Simulation summary

MACE-MPA-0 (machine-learned potential) gives YTiGe (P4/nmm) a cell volume per atom of 20.9 Å^3/atom. Experimentally, it has a volume of 20.85 Å³/atom (diffraction).
r2SCAN meta-GGA predicts that Zr2IrSi2 (Immm) has a cell volume per atom of 16.7 Å^3/atom.
HSE06 hybrid DFT predicts that ordered AlP₀.₁₂₅As₀.₆₂₅Sb₀.₂₅ (R3m) has a formation energy of -0.52 eV per atom.
rev-vdW-DF2 predicts that AsSeBr (P3m1) has a lowest Γ-point phonon frequency excluding acoustic modes (imaginary reported as negative) of 87.00 1/cm, a threshold energy for strong absorption (10 per micrometer) of 1.522 eV, a 589 nm reflectivity of 45.03 %, a RI at 589 nm of 4.775, a k (589 nm) of 1.183 and a RI at 193 nm of 0.720.